crystal	symmetry	functional	calculated band gap [eV]	experimental value
Y3AlO6	R-3, #148	DFT-HSE06	6.39	-
gittinsite (CaZrSi2O7)	-	HSEsol	6.65	-
GaAl2P3	Cc	an optimally tuned hybrid with spin-orbit coupling	2.49	-
alpha-TeO2	P41212	DFT-HSE06	4.16	optical gap 3.75 eV (α)
Ca4Al6O12S	I-43m, #217	DFT-HSE06	4.95	-
Cu2Nb8O21	C2/m, #12	DFT-HSE06	2.11	band gap 1.65 eV (powder, UV-vis diffuse reflectance)
Sr2CeTaO6	C2/m, #12	r²SCAN+rVV10	0.33	-
tricalcium uranate (Ca3UO6)	R-3, #148	TASK	2.74	-
SrHgS2	C2/m, #12	HSEsol	3.08	-
KNaLaNbO5	P4/nmm, #129	DFT-HSE06	5.09	-
2H-barium manganese trioxide	P63/mmc, #194	DFT-HSE06	3.97	-
HfTi2O6	Pbcn, #60	DFT-r2SCAN	3.61	-